According to PET-OMat-S (machine-learned potential), AlGa2PN2 (space group I-4m2) (remark: without LO-TO splitting) has an ω_max(Γ) of 590 cm^-1. According to GGA-PBEsol, B1 lead sulfide (at 2 GPa) has a mean atomic volume of 24.9 Å³ per atom. Measurements on PbS (Fm-3m) at ambient pressure find a volume of 25.91 Å³/atom (150 K, diffraction). At the LDA level, SnPd2Lu (space group Fm-3m) shows a mean atomic volume of 17.6 Å³ per atom. Experiment gives it a volume of 18.34 Å³/atom (diffraction). According to MACE-MPA-0 (machine-learned potential), rhombohedral aluminum carbide (space group R-3m) (-0.5% biaxial strain in the (0001) plane) has a mean atomic volume of 11.6 Å³ per atom. As measured, unstrained Al4C3 (R-3m) has a volume of 11.42 Å³/atom (diffraction).